Computed values

compound	space group	system	method	remark	result	experimental value
Li6NiPb2	P-62m	-	DFT (PBEsol)	doubtful	mean density of states in a window of roughly ±0.2 eV centred on E<sub>F</sub> 0.262 states/eV per atom	-
Bi<sub>3</sub>In<sub>2</sub>GaSe<sub>6</sub>Te<sub>3</sub>	-	two-dimensional structure	DFT (PBE)	-	calculated E<sub>g</sub> 0.8 eV	-
rhombohedral Pb<sub>2</sub>Si<sub>3</sub>C<sub>3</sub>Sn<sub>2</sub>	R3m	-	DFT-LDA	-	ρ<sub>calc</sub> 7.244 g cm⁻³; mean nearest-neighbour (NN) spacing 2.251 angstrom; unit-cell edge length a 3.205 angstrom; c-axis lattice parameter 59.69 angstrom; d<sub>avg</sub> (Pb site to first-shell neighbours) 3.267 angstrom	-
body-centered cubic vanadium	-	external pressure of 10 GPa	EAM (force field)	-	atomic volume 13 Å3/atom	V (Im-3m) at ambient pressure: volume = 13.78 Å³/atom (diffraction)
monoclinic ordered Zr<sub>0.5</sub>Ti<sub>0.5</sub>Nb<sub>2</sub>N<sub>3</sub>	C2	external pressure of 3 GPa	PET-OMat-S (machine-learned potential)	-	atomic volume 11 Å3/atom	-
2H-BaMnO3	P63/mmc	-0.75% biaxial strain in the (0001) plane	MACE-MPA-0 (machine-learned potential)	-	atomic volume 14 Å3/atom	unstrained BaMnO3 (P63/mmc): volume = 13.54 Å³/atom (diffraction)
trigonal Mg<sub>2</sub>ZnO<sub>3</sub>	P-3m1	-1.6% strain applied along the [0001] axis	r²SCAN+D4	-	hole effective mass (harmonic mean over directions) 1.118 m₀; strain energy per atom 2.393 meV atom⁻¹; axial stress under uniaxial loading (tensile positive) -5.107 GPa	-
hexagonal ordered WS<sub>0.5</sub>Se<sub>1.5</sub>	P-6m2	ordered P-6m2 structure with 20% unlike-atom pairs	PET-OMAD-S+D3(BJ) (machine-learned potential)	-	ΔE<sub>f</sub> -0.7 eV atom⁻¹	-
orthorhombic VNbO<sub>4</sub>	Cmmm	-	DFT (PBE)	-	mean density of states in a window of roughly ±0.2 eV centred on E<sub>F</sub> 0.531 states/eV per atom; degree of spin polarisation around E<sub>F</sub> 83.32 %; maximum atom-resolved spin moment 1.280 μ_B	-
cubic ordered Al<sub>0.25</sub>Ga<sub>0.75</sub>P	P-43m	-	DFT (PBEsol)	-	m<sub>e</sub>* 0.31 m₀	-
cubic Ni<sub>3</sub>Fe	Fm-3m	-	BLYP	-	net magnetization 1.1 Bohr magnetons per atom	Ni3Fe (Cu3Au type, Pm-3m): saturation moment per atom = 1.2 μB (0 K, ordered state)
trigonal MgZn<sub>5</sub>O<sub>6</sub>	P3m1	-3% strain applied along the [1-100] axis	PET-MAD-S 1.6 (machine-learned potential)	-	atomic volume 12 Å3/atom	-
monoclinic Mo<sub>3</sub>Fe<sub>3</sub>AlGe	Pm	-	r2SCAN meta-GGA	-	mean density of states in a window of roughly ±0.2 eV centred on E<sub>F</sub> 0.532 states/eV per atom; degree of spin polarisation around E<sub>F</sub> -9.63 %; maximum atom-resolved spin moment 2.628 μ_B	-
titanium diselenide	-	two-dimensional structure, biaxial in-plane strain ε = +1%	DFT (PBE)	-	mean density of states in a window of roughly ±0.2 eV centred on E<sub>F</sub> 0.249 states/eV per atom; strain energy per atom 0.775 meV atom⁻¹; average in-plane stress σ<sub>2D</sub> (+ tensile, − compressive) 0.729 N/m	-
CaPt2Al9	P6/mmm	-1% biaxial strain in the (0001) plane	DFT (PBE)	doubtful	mean density of states in a window of roughly ±0.4 eV centred on E<sub>F</sub> 0.317 states/eV per atom	-
orthorhombic MnCoPtNi	Imma	(001) biaxial strain, ε = -1%	DFT (PBEsol)	-	maximum distance from Pt to its first-shell neighbors 2.582 angstrom; ε<sub>zz</sub> (z normal to the (001) plane) 0.557 %	-
Sr3Ti2SnO9	P4/mmm	+4.5% biaxial strain in the (001) plane	DFT (PBE)	-	mean in-plane stress σ<sub>∥</sub> (positive = tensile) 11.88 GPa	-
α-silicon nitride	-	(0001) biaxial strain, ε = +0.8%	PBE0@PBE	-	calculated minimum direct energy gap 6.771 eV	unstrained Si3N4 (P31c): optical gap = 5.6 eV (powder, diffuse reflectance edge)
monoclinic ordered In<sub>0.25</sub>Ga<sub>0.375</sub>Al<sub>0.375</sub>N	Pm	ordered Pm structure with 53% unlike-atom pairs	DFT-LDA	-	calculated E<sub>g</sub> 1.1 eV	-
monoclinic MgSbF<sub>5</sub>	P2<sub>1</sub>/c	(010) biaxial strain, ε = -0.8%	HSE06@PBE	-	calculated minimum direct energy gap 5.500 eV	-
tetragonal ordered Hf<sub>0.5</sub>Ti<sub>0.5</sub>O<sub>2</sub>	P-4m2	in the HfZrO<sub>4</sub> lattice	GW (G₀W₀@LDA)	-	calculated E<sub>g</sub> 3.5 eV	Hf0.5Ti0.5O2 (orthorhombic, Pbcn): optical gap = 3.42 eV (film, annealed, indirect allowed transition, XPS Hf:Ti 0.38:0.62, optical absorption)
rock salt ytterbium monoselenide	Fm-3m	-	DFT-LDA	-	atomic volume 23 Å3/atom	volume = 26.09 Å³/atom (diffraction)
tetragonal SnSi<sub>2</sub>CGe<sub>2</sub>	I-4m2	-	DFT (PBEsol)	-	mean density of states in a window of roughly ±0.2 eV centred on E<sub>F</sub> 0.321 states/eV per atom	-
tetragonal SrPbTi<sub>2</sub>O<sub>6</sub>	I-42m	(001) in-plane biaxial strain of +1%, no out-of-plane cell relaxation	DFT (PBEsol)	-	strain energy per atom 2.708 meV atom⁻¹; mean in-plane stress σ<sub>∥</sub> (positive = tensile) 3.992 GPa	-
MgSc2SnO6	Imm2	-	r2SCAN meta-GGA	-	ΔE<sub>f</sub> -2.9 eV atom⁻¹	-
cubic tungsten triselenide	Pm-3m	-	rVV10	-	minimum optical phonon frequency ω<sub>min</sub> at the Γ point (imaginary modes negative) -78.45 1/cm	-
monoclinic PtNiCu<sub>2</sub>	C2/m	external pressure of 4.5 GPa	DFT (PBE)	-	maximum distance from Ni to its first-shell neighbors 2.657 angstrom; relative change in volume ΔV/V<sub>0</sub> -2.292 %	-
orthorhombic RuIn<sub>2</sub>	Fddd	-	MACE-MPA-0 (machine-learned potential)	-	ΔE<sub>f</sub> 0.1 eV atom⁻¹	-
InScO3	C2/m	+1% biaxial strain in the (010) plane	DFT (PBE)	-	atomic volume 13 Å3/atom	-
tetragonal ordered Li<sub>3</sub>OCl<sub>0.5</sub>Br<sub>0.5</sub>	P4/mmm	[001] axis strained by +3.6%, remaining dimensions unchanged	PBEsol+D3(BJ)	-	strain energy per atom 4.665 meV atom⁻¹; axial stress under uniaxial loading (tensile positive) 3.400 GPa	-
ordered MoSe<sub>1.5</sub>Te<sub>0.5</sub>	-	two-dimensional structure	PBE0@PBE	-	calculated minimum direct energy gap 2.446 eV	-
NiCO3	R-3c	-	r2SCAN meta-GGA	-	calculated minimum direct energy gap 3.015 eV	-